Computed values

At the LDA level, monoclinic CoNi3Si8 in C2/m, #12 (+2% biaxial strain in the (100) plane) shows a theoretical band gap of 0.00 eV.

At the LDA level, a free-standing 2D crystal of BiInSeTe2 shows a mean electron effective mass of 0.24 m_e.

Experiment gives WMoS2Se2 (alloy, P63/mmc) an optical gap of 1.74 eV (nanostructure, UV-Vis absorbance). According to HSE06@PBE, trigonal WMoS2Se2 in P3m1, #156 (-3.6% biaxial strain in the (0001) plane) has a theoretical smallest direct gap of 1.339 eV.

According to PBEsol, trigonal MgCdZn2O4 in P3m1, #156 (P3m1 order with 10% unlike pairs) has a volume of 12.9 Å³/atom.